BaPd$_2$In$_5$ in Immm by PET-OMat-S (machine-learned potential) => cell volume per atom 25.2 Å³ per atom
CoSi2 in C2/m by PET-OMat-S (machine-learned potential) => cell volume per atom 12.7 Å³ per atom; vs measured: CoSi2 (Fm-3m): volume 12.87 Å³/atom (diffraction)
Sr$_2$PdCd in P4/mmm by AM05 => cell volume per atom 27.9 Å³ per atom
NbW$_3$S$_3$Se$_5$ in P3m1 by GFN1-xTB (tight binding) => cell volume per atom 17.8 Å³ per atom
ordered In$_{0.125}$Ga$_{0.375}$Al$_{0.5}$N in P3m1, uniaxially strained by +1.5% along [0001] by GGA-PBEsol => cell volume per atom 11.5 Å³ per atom
trigonal Te in P3221 by LDA => cell volume per atom 32.1 Å³ per atom; vs measured: volume 33.99 Å³/atom (diffraction)
1T-HfSe2 in P-3m1, -1.5% uniaxial strain along [0001] by vdW-DF2 => cell volume per atom 27.7 Å³ per atom
Co$_4$NiCu$_3$ in R$\bar{3}$m by PET-OMat-S (machine-learned potential) => cell volume per atom 11.2 Å³ per atom
Ti$_2$SnHfS$_8$ in P3m1 by r²SCAN+rVV10 => cell volume per atom 21.0 Å³ per atom
Sn$_2$MgO$_3$ in P2$_1$/m by r²SCAN+rVV10 => cell volume per atom 17.4 Å³ per atom
MgSbTe$_2$I in C2/m by HSE => cell volume per atom 33.4 Å³ per atom
Fe$_2$CoGe in P4/mmm by LDA => cell volume per atom 11.0 Å³ per atom
RhIn$_2$ in Fddd by GGA-PBEsol => cell volume per atom 19.2 Å³ per atom
ordered Ba$_{0.5}$Ca$_{0.5}$Al$_2$O$_4$ in Pm, (100) biaxial strain, ε = -2.25% by r²SCAN => cell volume per atom 10.9 Å³ per atom
B2 AgSc by AM05 => cell volume per atom 19.4 Å³ per atom; vs measured: volume 19.86 Å³/atom (diffraction)
M-Nb2O5 in I4/mmm, +2% uniaxial strain along [110] by GGA-PBEsol => cell volume per atom 14.3 Å³ per atom; vs measured: unstrained Nb2O5 (I4/mmm): volume 14.29 Å³/atom (diffraction)
Hg4ZnSeTe4 in I-4m2, -2% biaxial strain in the (001) plane by SOGGA => cell volume per atom 31.2 Å³ per atom
Pd$_3$CoPtNi$_5$ in Pm, (001) biaxial strain, ε = +1.5% by GGA-PBEsol => cell volume per atom 12.4 Å³ per atom
Ni$_3$InSnS$_2$ in R$\bar{3}$m, (0001) biaxial strain, ε = +1.5% by HISS => cell volume per atom 16.2 Å³ per atom
fcc iridium in Fm$\bar{3}$m by PET-OMat-S (machine-learned potential) => cell volume per atom 14.5 Å³ per atom; vs measured: volume 14.15 Å³/atom (diffraction)
CrIr$_2$Ni$_9$ in P4/mmm by r²SCAN => cell volume per atom 11.5 Å³ per atom
1T-titanium(IV) selenide in P$\bar{3}$m1, uniaxially strained by +1.5% along [11$\bar{2}$0] by LDA => cell volume per atom 20.5 Å³ per atom; vs measured: unstrained TiSe2 (P-3m1): volume 21.60 Å³/atom (diffraction)
Pd3Pt2Ni3 in R3m, at 8 GPa by r²SCAN => cell volume per atom 13.3 Å³ per atom
YFe$_2$Ge$_2$ in I4/mmm, (001) biaxial strain, ε = +2.25% by MACE-MPA-0 (machine-learned potential) => cell volume per atom 16.1 Å³ per atom
ordered PtSe$_{0.125}$S$_{0.875}$ in P1, uniaxially strained by -1.6% along [010] by GFN1-xTB (tight binding) => cell volume per atom 18.0 Å³ per atom
KAu2P in I-42d by MACE-MPA-0 (machine-learned potential) (remark: doubtful) => cell volume per atom 31.6 Å³ per atom
VPtS$_4$ in P2/m by rev-vdW-DF2 => cell volume per atom 18.1 Å³ per atom
Cd3MgS2Te2 in Pmm2 by GGA-PBEsol => cell volume per atom 28.7 Å³ per atom
UNi$_2$P$_2$ in P4/nmm by MACE-MPA-0 (machine-learned potential) => cell volume per atom 14.3 Å³ per atom
HgTiPt$_6$ in P4/mmm by GGA-PBEsol => cell volume per atom 15.4 Å³ per atom
AgCrTe$_2$ in R$\bar{3}$m by GGA-PBEsol => cell volume per atom 27.2 Å³ per atom
CoNi$_3$Ag$_4$ in R3m by EAM (force field) => cell volume per atom 14.4 Å³ per atom